First-principles data

- BaGa4O7 (barium gallium oxide) [Pmn21]: r2SCAN meta-GGA α_V/3 at 1000 K 8.7 ppm/K
- ScGe (scandium germanide) [Cmcm]: r2SCAN meta-GGA α_V/3 at 1000 K 12.4 ppm/K
- rhombohedral perovskite LaCrO3: r²SCAN+U α_V/3 at 100 K 3.7 ppm/K, α_V/3 at 200 K 6.3 ppm/K, α_V/3 at 300 K 7.7 ppm/K, α_V/3 at 400 K 8.4 ppm/K, α_V/3 at 500 K 8.9 ppm/K, α_V/3 at 700 K 9.3 ppm/K; vs measured: linear thermal expansion coefficient 9.5 10⁻⁶/K (rhombohedral, ceramic, above the 240-290 C phase transition)
- TiAs (titanium arsenide) [P63/mmc]: r2SCAN meta-GGA α_V/3 at 100 K 5.0 ppm/K, α_V/3 at 200 K 8.5 ppm/K, α_V/3 at 300 K 9.6 ppm/K, α_V/3 at 400 K 10.0 ppm/K, α_V/3 at 500 K 10.3 ppm/K, α_V/3 at 700 K 10.6 ppm/K
- BaAl2O(BO3)2 [R32]: r2SCAN meta-GGA α_V/3 at 1000 K -0.3 ppm/K, α_V/3 at 1300 K -0.1 ppm/K
- ZnS (zinc sulfide) [P3m1]: r2SCAN meta-GGA α_V/3 at 1300 K 7.5 ppm/K
- Sc6Ru7Al16 [Fm-3m]: r2SCAN meta-GGA α_V/3 at 100 K 4.7 ppm/K, α_V/3 at 200 K 7.9 ppm/K, α_V/3 at 300 K 9.0 ppm/K, α_V/3 at 400 K 9.5 ppm/K, α_V/3 at 500 K 9.7 ppm/K, α_V/3 at 700 K 10.0 ppm/K
- B2 NiAl [Pm-3m]: r2SCAN meta-GGA α_V/3 at 100 K 5.8 ppm/K, α_V/3 at 200 K 9.9 ppm/K, α_V/3 at 300 K 11.4 ppm/K, α_V/3 at 400 K 12.0 ppm/K, α_V/3 at 500 K 12.3 ppm/K, α_V/3 at 700 K 12.6 ppm/K; vs measured: linear thermal expansion coefficient 13.5 10⁻⁶/K (polycrystal, 293 to 473 K, push-rod dilatometry)
- h-BN [P63/mmc]: r²SCAN+rVV10 α_V/3 at 100 K 6.5 ppm/K, α_V/3 at 200 K 8.7 ppm/K, α_V/3 at 300 K 9.3 ppm/K, α_V/3 at 400 K 9.7 ppm/K, α_V/3 at 500 K 10.0 ppm/K; vs measured: linear thermal expansion coefficient 2 10⁻⁶/K (hexagonal, ceramic, approximate)
- MnSiO3 clinopyroxene: r²SCAN+U α_V/3 at 100 K 5.2 ppm/K, α_V/3 at 200 K 7.9 ppm/K, α_V/3 at 300 K 9.0 ppm/K, α_V/3 at 400 K 9.6 ppm/K, α_V/3 at 500 K 10.0 ppm/K, α_V/3 at 700 K 10.4 ppm/K
- LuNiO3 (lutetium nickel oxide) [P21/c]: r²SCAN+U α_V/3 at 100 K 3.3 ppm/K, α_V/3 at 200 K 6.6 ppm/K, α_V/3 at 300 K 8.4 ppm/K, α_V/3 at 400 K 9.3 ppm/K, α_V/3 at 500 K 9.8 ppm/K, α_V/3 at 700 K 10.2 ppm/K
- Ni3TeO6 [R3]: r²SCAN+U α_V/3 at 1000 K 9.6 ppm/K, α_V/3 at 1300 K 9.7 ppm/K
- rock salt ScS [Fm-3m]: r2SCAN meta-GGA α_V/3 at 1000 K 14.7 ppm/K, α_V/3 at 1300 K 15.0 ppm/K
- BaCr2O4 (barium chromium oxide) [Pmmn]: r²SCAN+U α_V/3 at 1000 K 8.4 ppm/K, α_V/3 at 1300 K 8.5 ppm/K
- Cd2ZnSe3 (cadmium zinc selenide) [Imm2]: r²SCAN+rVV10 α_V/3 at 1000 K 5.4 ppm/K, α_V/3 at 1300 K 5.5 ppm/K
- Y5Ni2Bi intermetallic [I4/mcm]: r2SCAN meta-GGA α_V/3 at 1000 K 17.3 ppm/K
- rhombohedral GeTe: r²SCAN+rVV10 α_V/3 at 1000 K 14.3 ppm/K
- VTe2 (vanadium telluride) [C2/m]: r²SCAN+rVV10 α_V/3 at 100 K 12.0 ppm/K, α_V/3 at 200 K 14.8 ppm/K, α_V/3 at 300 K 15.5 ppm/K
- hexagonal TaB2: r2SCAN meta-GGA α_V/3 at 1000 K 9.4 ppm/K, α_V/3 at 1300 K 9.6 ppm/K
- CoGa3 intermetallic [P42/mnm]: r2SCAN meta-GGA α_V/3 at 1000 K 11.0 ppm/K, α_V/3 at 1300 K 11.2 ppm/K
- FeB-type MnB [Pnma]: r2SCAN meta-GGA α_V/3 at 1000 K 9.8 ppm/K, α_V/3 at 1300 K 10.0 ppm/K
- GaAs (gallium arsenide): r2SCAN meta-GGA α_V/3 at 1000 K 7.1 ppm/K, α_V/3 at 1300 K 7.1 ppm/K
- Pd2B (palladium boride) [Pnnm]: r2SCAN meta-GGA α_V/3 at 1000 K 11.1 ppm/K
- ordered Ge0.125Si0.875O2 [P3121]: r2SCAN meta-GGA α_V/3 at 1300 K 9.7 ppm/K
- Cu4SnP10 (copper tin phosphide) [R3m]: r2SCAN meta-GGA α_V/3 at 1000 K 11.0 ppm/K, α_V/3 at 1300 K 11.0 ppm/K
- stannite Cu2HgSnSe4 [I-42m]: r2SCAN meta-GGA α_V/3 at 1000 K 10.4 ppm/K, α_V/3 at 1300 K 10.5 ppm/K
- Ge(SeO3)2 [Pa-3]: r2SCAN meta-GGA α_V/3 at 100 K 3.3 ppm/K, α_V/3 at 200 K 6.4 ppm/K, α_V/3 at 300 K 8.2 ppm/K, α_V/3 at 400 K 9.3 ppm/K, α_V/3 at 500 K 9.8 ppm/K, α_V/3 at 700 K 10.4 ppm/K
- Sc3MgN (scandium magnesium nitride) [Pm-3m]: r2SCAN meta-GGA α_V/3 at 1000 K 9.6 ppm/K, α_V/3 at 1300 K 9.7 ppm/K
- alpha-AgGaO2 [R-3m]: r2SCAN meta-GGA α_V/3 at 1000 K 9.9 ppm/K, α_V/3 at 1300 K 10.0 ppm/K
- ordered MoSe0.5S1.5 [P3m1]: r²SCAN+rVV10 α_V/3 at 1000 K 8.3 ppm/K, α_V/3 at 1300 K 8.3 ppm/K
- α-V2O5 [Pmmn]: r²SCAN+rVV10 α_V/3 at 100 K 8.9 ppm/K, α_V/3 at 200 K 11.8 ppm/K, α_V/3 at 300 K 12.8 ppm/K, α_V/3 at 400 K 13.2 ppm/K; vs measured: linear thermal expansion coefficient 17.2 10⁻⁶/K (303 to 902 K, X-ray powder diffraction)
- BaY2PdO5 [P4/mbm]: r2SCAN meta-GGA α_V/3 at 100 K 7.1 ppm/K, α_V/3 at 200 K 10.6 ppm/K, α_V/3 at 300 K 11.9 ppm/K, α_V/3 at 400 K 12.6 ppm/K, α_V/3 at 500 K 12.9 ppm/K, α_V/3 at 700 K 13.3 ppm/K